compound	symmetry	system	theory	result	experiment
Ru$_3$AsP	P$\bar{3}$m1	2 + 2 superlattice	DFT-LDA	heat of formation -0.30 eV atom⁻¹	-
In2SeS	P4/nmm	2 + 2 superlattice	SG4	heat of formation -0.40 eV atom⁻¹	-
TiRh$_4$ZnCdAl	P4mm	2 + 2 superlattice	r²SCAN	V/N 14.3 Å³ per atom	-
ordered KAlSe$_{0.5}$S$_{1.5}$	Cm	-	r²SCAN	m$_h$* (harmonic average over directions) 0.731 m_e	-
TaMnNi2	I4/mmm	-	WC	magnetic moment per atom 0.61 Bohr magnetons per atom	-
CoNiFeCu	Pmn2$_1$	2 + 2 superlattice	r²SCAN	density of states within about 0.4 eV of the Fermi energy 0.701 states/eV per atom; spin polarisation in the vicinity of the Fermi level -58.94 %; max. atomic spin moment m$_s$ 2.862 μB	-
Mg$_4$NiPdAl$_2$	P$\bar{6}$m2	3 + 3 superlattice	MACE-MPA-0 (machine-learned potential)	V/N 17.5 Å³ per atom	-
ZnCoPd6	P-6m2	1 + 1 superlattice	HSE	magnetic moment per atom 0.42 Bohr magnetons per atom	-
LaAlSe$_2$	Pm	-	TPSSh	V/N 24.6 Å³ per atom	-
In$_2$Ga$_2$PN$_2$Sb	C2	1 + 1 superlattice	TPSS	density of states within about 0.4 eV of the Fermi energy 0.151 states/eV per atom	-
Ag$_2$ScAlO$_4$	P2/m	3 + 3 superlattice	r²SCAN	heat of formation -2.31 eV atom⁻¹	-
ordered Ta$_{0.5}$Nb$_{0.5}$Mo$_4$	P4/m	1 + 1 superlattice	SevenNet-0 (machine-learned potential)	Voigt–Reuss–Hill shear modulus 33.79 GPa; Young's modulus (Voigt–Reuss–Hill average) 96.67 GPa; Poisson's ratio (Hill) 0.431; polycrystalline longitudinal sound velocity 5.124 km s⁻¹; polycrystalline transverse sound velocity 1.789 km s⁻¹; θ$_D$^el 238.4 K	-
Y$_2$Co$_3$RuSi$_2$Ge$_2$	Pm	2 + 2 superlattice	GGA-PBEsol	mean Ge–neighbor distance (5 nearest neighbors) 2.371 angstrom; mean Si–neighbor distance (5 nearest neighbors) 2.328 angstrom	-
fluorite-type PtIn$_2$	-	-	WC	density of states within about 0.4 eV of the Fermi energy 0.378 states/eV per atom	-
NaCuMnTeSe	P3m1	1 + 1 superlattice	vdW-DF-C09	calculated band gap E$_g$ 0.28 eV	-
hexagonal gadolinium oxide	-	-	r2SCAN+SOC	magnetic moment per atom 2.79 Bohr magnetons per atom	-
VNi$_3$	Pmmn	-	GGA-PBEsol	calculated band gap E$_g$ 0.00 eV	-
Lu2TaNbO8	P-1	2 + 2 superlattice	GGA-PBEsol	average ε$_∞$ 4.954; n$_∞$ (orientational average) 2.226	-
Ti$_8$CoIr	P4/m	1 + 1 superlattice	SG4	density of states within about 0.4 eV of the Fermi energy 1.241 states/eV per atom	-
tungsten trioxide	P6$_3$	-	r²SCAN	V/N 12.0 Å³ per atom	WO3 (P21/c): volume = 13.22 Å³/atom (diffraction)
zirconium disulfide	Fm$\bar{3}$m	-	PET-OMat-S (machine-learned potential)	heat of formation -1.28 eV atom⁻¹	ZrS2 (hexagonal, P-3m1): formation enthalpy = -577.4 kJ/mol (298 K)
Ru$_3$P$_2$	P$\bar{3}$m1	-	rev-vdW-DF2	density of states within about 0.4 eV of the Fermi energy 0.587 states/eV per atom	-
InBiV$_2$O$_8$	P2/c	2 + 2 superlattice	MS0	strong-absorption onset (α = 10 μm⁻¹) 2.761 eV; R at 589 nm 22.66 %; optical constant n at 589 nm 2.817; extinction coefficient k at 589 nm 0.000; optical constant n at 193 nm 2.523; extinction coefficient k at 193 nm 1.735	-
nickel(II) telluride	-	2D slab	r2SCAN+D3(BJ)	density of states within about 0.2 eV of the Fermi energy 0.837 states/eV per atom	-